LaPdGa (space group P-6m2) by PET-OMAD-S (machine-learned potential) (remark: doubtful: it relaxed to a cell whose proportions differ from the given one's by over 8%) => cell volume per atom 21.7 Å3/atom
Ga3AlAs3Sb (space group R3m), +1.2% biaxial strain in the (0001) plane by GFN1-xTB (tight binding) => cell volume per atom 25.0 Å3/atom
Pt5Au3 (space group R-3m) by TM (remark: doubtful) => DOS near E_F (about ±0.2 eV) 0.828 states/eV per atom
BeCdHgS3 (space group Cm) by HSE06 hybrid DFT => calculated direct band gap 2.144 eV, isotropic shear modulus μ (Hill approximation) 27.44 GPa, isotropic Young's modulus in the Voigt–Reuss–Hill (VRH) scheme 72.60 GPa, Poisson's ratio (Voigt–Reuss–Hill average) 0.323, polycrystalline longitudinal sound velocity 4.388 km/s, aggregate shear-wave velocity V_S 2.245 km/s
InTe2 (space group P-3m1), +1% biaxial strain in the (10-10) plane by EV93 => DOS near E_F (about ±0.2 eV) 0.620 states/eV per atom, average v_F 6.705 10⁵ m/s
Zr3GeO8 (space group I-42m), applied [001]–[110] shear of +2.4% by PET-OMat-S (machine-learned potential) => strain energy 0.568 meV per atom, τ 0.658 GPa
Ba2MnS3 (space group Pnma) by r2SCAN meta-GGA (remark: not the ground state) => cell volume per atom 27.6 Å3/atom; vs experiment: volume = 26.93 Å³/atom (diffraction)
CsLiZnS2 (space group I-4m2) by PET-MAD-S 1.6 (machine-learned potential) => formation energy per atom -1.37 eV/atom
BaMg6Ag2Au2 (space group Amm2) by DFT (PBEsol) => formation energy per atom -0.38 eV/atom
Co2NiIn3 (space group P4/mmm) by r2SCAN meta-GGA => calculated band-gap energy 0.00 eV
Hf4Mn (space group Ibam), biaxially strained by -1% in the (001) plane by DFT (PBEsol) => cell volume per atom 19.3 Å3/atom
L10 AuCu (space group P4/mmm), +1.6% [110] uniaxial strain by HSE06 hybrid DFT => calculated band-gap energy 0.00 eV